Within DFT (PBEsol), the Sc5YN6(010) surface [#65] (6.8 Å film) is found to have an ionization potential of 3.79 eV.
A (010) slab of GaInN2 (about 12 Å thick (on the ordered crystal's own axes), with Sc for the outermost In) was studied in DFT-LDA, where its ionization potential equals 3.78 eV.
A sheet of WSeTe [P63mc] (4 layers) was studied in DFT-LDA (remark: doubtful), where its ionization potential equals 5.57 eV.
A (110) slab of CdSe (about 13 Å thick, with S for the outermost Se) was studied in MS2, where its ionization potential equals 5.92 eV.
the Al3Sb2As(11-20) surface [#156] (8.6 Å film) was studied in HSE06@PBE, where its ionization potential equals 5.32 eV.
A free-standing 2D crystal of MoWO6 [#6] (2 layers) was studied in HSE06@PBE (remark: doubtful), where its ionization potential equals 9.88 eV.
the Ga3AsSb2(010) surface [#44] (12.9 Å film) was studied in PBE+D3(BJ), where its ionization potential equals 4.55 eV.
Within r2SCAN meta-GGA, the (11-20) surface of Mg2PCl [P-6m2] (11.2 Å film) is found to have an ionization potential of 5.07 eV.
Within PBE+D3(BJ), a free-standing 2D crystal of Bi5SbTe9 [#8] (2 layers) is found to have an ionization potential of 4.91 eV.
The (11-20) surface of wurtzite InN [P63mc] (5.4 Å film) was studied in r2SCAN meta-GGA, where its ionization potential equals 5.32 eV.
A free-standing 2D crystal of ZrSSe [#156] (1 layer) was studied in DFT-LDA, where its ionization potential equals 6.06 eV.
A free-standing 2D crystal of BAs [#194] (3 layers) was studied in rev-vdW-DF2, where its ionization potential equals 5.14 eV.
The (11-20) surface of CuNbO3 [R-3c] (10.3 Å film) was studied in DFT (PBE), where its ionization potential equals 5.65 eV.
Within r2SCAN meta-GGA, the InAl3N4(010) surface [#8] (6.4 Å film) is found to have an ionization potential of 5.71 eV.
Within DFT (PBE), the PtK2F6(10-10) surface [#164] (10.2 Å film) is found to have an ionization potential of 5.84 eV.
the zircon-type VYO4(110) surface (7.5 Å film) was studied in HSE06 hybrid DFT, where its ionization potential equals 8.54 eV.
Within PBE+D3(BJ), the (11-20) surface of HgZn3S4 [P3m1] (5.8 Å film) is found to have an ionization potential of 6.05 eV.
A free-standing 2D crystal of ZrHfS4 [#12] (1 layer) was studied in HSE06@PBE, where its ionization potential equals 6.96 eV.
Within HSE06@PBE, the (001) surface of rock-salt YN [Fm-3m] (12.3 Å film) is found to have an ionization potential of 3.95 eV.
Within DFT-LDA, the GaIn3Sb4(010) surface [#8] (6.9 Å film) is found to have an ionization potential of 4.80 eV.
Within HSE06@PBE, the Na2SO4-V(001) surface (15.4 Å film) is found to have an ionization potential of 8.38 eV.
the Sc2YN3(010) surface [#71] (4.6 Å film) was studied in DFT (PBEsol), where its ionization potential equals 3.13 eV.
Within DFT (PBEsol), the NaCl-type MgTe(110) surface (8.4 Å film) is found to have an ionization potential of 4.83 eV.
A sheet of WS2 [P63/mmc] (4 layers) was studied in DFT-LDA, where its ionization potential equals 5.35 eV. In the lab, WS2 (R3m) shows an ionisation energy of 5.74 eV (film, 1 layer).
the tetragonal MgH2(001) surface (9.0 Å film) was studied in DFT (PBE), where its ionization potential equals 5.48 eV.
Within DFT (PBE), the (10-10) surface of wurtzite BeO [P63mc] (9.3 Å film) is found to have an ionization potential of 7.03 eV.
A free-standing 2D crystal of W2S3Se [#8] (2 layers) was studied in rev-vdW-DF2 (remark: doubtful), where its ionization potential equals 5.06 eV.
The (111) face of cuprite (Cu2O) (5.0 Å film) was studied in vdW-DF-C09, where its ionization potential equals 5.33 eV. In experiments on it, the ionisation energy is 5.78 eV ((111) face, 90 K, 6 eV laser photoemission).
The (100) surface of tetragonal YOCl [P4/nmm] (5.9 Å film) was studied in DFT (PBE), where its ionization potential equals 6.70 eV.
Within DFT (PBEsol), the (110) surface of SrCaTe2 [P4/mmm] (9.7 Å film) is found to have an ionization potential of 4.53 eV.
A free-standing 2D crystal of As2Se3 [#12] (4 layers) was studied in PBE+D4, where its ionization potential equals 5.10 eV.
the In2PSb(11-20) surface [#156] (6.7 Å film) was studied in r2SCAN meta-GGA, where its ionization potential equals 5.23 eV.